Q: What does WC give for Ga2Al2BAs5 (R3m)?
A: The computed E_g^dir is 0.235 eV.

Q: What does HSE06 give for K2LiAgPbO4 (Cm, #8) (in the unit cell of K2NaLiPbO4)?
A: The computed E_g^dir is 1.597 eV.

Q: What does HSE06 give for MgGa2Te4 (I422, #97) (pressure: 2 GPa)?
A: The computed E_g^dir is 0.212 eV.

Task: estimate the rVV10 result for C5H5NSe3 (P-1, #2).
Answer: computed E_g^dir 0.893 eV

Task: estimate the B3LYP result for NaTe (Pbam).
Answer: computed E_g^dir 1.268 eV

Q: What does LDA give for C6H11NSe5 (P1, #1)?
A: The computed E_g^dir is 1.413 eV.

Task: estimate the RS-DDH result for C5H6N4O (P2_1, #4).
Answer: computed E_g^dir 4.657 eV

Q: What does HSE06@PBE give for InAl3N4 (Pm) (+3% biaxial strain in the (001) plane, other dimensions held)?
A: The computed E_g^dir is 3.034 eV.

Q: What does MVS give for CdZn5Se2Te4 (P3m1) (on the lattice of MgZn5Se2Te4)?
A: The computed E_g^dir is 1.668 eV.

Task: estimate the PBEsol result for BaLi4Se3 (Cmcm, #63).
Answer: computed E_g^dir 2.463 eV

Task: estimate the HSE06 result for CuCdHgGaS4 (I-4, #82).
Answer: computed E_g^dir 1.508 eV

Q: What does r2SCAN+D3(BJ) give for MgSnO2 (I4mm, #107)?
A: The computed E_g^dir is 2.578 eV.

Task: estimate the r2SCAN result for Ga5N2P2As (Imm2, #44) (+1% [010] uniaxial strain).
Answer: computed E_g^dir 0.863 eV

Q: What does TASK give for C2Cl4N3P (Cmcm) (at 4 GPa)?
A: The computed E_g^dir is 4.195 eV.

In the lab, C22F14 (P21/c) shows an optical gap of 1.78 eV (film, spectroscopic ellipsometry).
Q: What does DD-r2SCANH give for C22F14 (C2/m, #12) (pressure: 2 GPa)?
A: The computed E_g^dir is 4.024 eV.

Task: estimate the TASK result for RbMgAs (P4/nmm, #129).
Answer: computed E_g^dir 3.331 eV

Task: estimate the GW (G0W0@HSE06) result for C6Br4O6Ru2 (C2/m) (at 8 GPa).
Answer: computed E_g^dir 4.620 eV

Task: estimate the HSE06 result for a 2D sheet of ScSb3Se4Te2 (uniaxially strained in-plane by +3%, normal to a shortest lattice vector, remaining dimensions unchanged).
Answer: computed E_g^dir 1.706 eV

Task: estimate the HSE06+D3 result for HfZrSn2S8 (P2/m) (+2.25% shear strain between [100] and [010]).
Answer: computed E_g^dir 1.687 eV, E_strain 1.499 meV/atom and shear stress component 0.909 GPa

Task: estimate the revPBE0 result for BeZn2SeTe2 (Imm2, #44).
Answer: computed E_g^dir 3.221 eV

Task: estimate the r2SCAN0 result for CF5NS2 (P-1, #2) (biaxially strained by -1% in the (100) plane).
Answer: computed E_g^dir 5.774 eV

Q: What does DD-r2SCANH give for C28H24N2O4S4 (P-1, #2)?
A: The computed E_g^dir is 2.959 eV.

Q: What does SOGGA11-X give for CdInGaGeN4 (I-4, #82) (uniaxial ε_[100] = -3%, ε_⊥ = 0)?
A: The computed E_g^dir is 3.773 eV.

In the lab, unstrained InGaO3 (β-Ga2O3 type, C2/m) shows a band gap of 3.3 eV (approximate).
Task: estimate the r2SCAN+D3(BJ) result for InGaO3 (Cmc21) (+1% biaxial strain in the (010) plane).
Answer: computed E_g^dir 2.115 eV

Q: What does GW (G0W0@r2SCAN) give for Ga5As2Sb3 (I-4m2) (+2.4% uniaxial strain along [110], other dimensions held)?
A: The computed E_g^dir is 0.725 eV.

Q: What does HSE06 give for InAl6P6Sb (R3m, #160) (in the unit cell of GaAl6P6Sb)?
A: The computed E_g^dir is 1.325 eV.

Experimentally, SnS2 (CdI2 type (C6), P-3m1) has a smallest direct gap of 2.88 eV (direct transition, optical absorption).
Task: estimate the DD-RSH-CAM result for 4H-SnS2 (P63mc).
Answer: computed E_g^dir 2.651 eV and median energy of optical transitions 6.714 eV

Q: What does HISS give for Ga6AlAsSb6 (Imm2, #44)?
A: The computed E_g^dir is 1.367 eV and the orientationally averaged effective hole mass (harmonic average) is 0.207 m_0.

Q: What does r2SCAN give for BaCr2O4 (I41/amd) (on the lattice of BaMo2O4)?
A: The computed E_g^dir is 1.795 eV.

Q: What does r2SCAN give for SeO2 (Aea2, #41)?
A: The computed E_g^dir is 2.276 eV.

As measured, unstrained BaTiO3 (Pm-3m) has a band gap of 3.41 eV (thermal gap from high-temperature equilibrium conductivity (above 600 C), conductivity minimum vs PO2).
Task: estimate the HSE06 result for cubic BaTiO3 (biaxially strained by -0.8% in the (001) plane).
Answer: computed E_g^dir 3.275 eV

Task: estimate the HSEsol result for Ti3S2SeTe3 (R3, #146) (in the unit cell of Hf3S2SeTe3).
Answer: computed E_g^dir 0.467 eV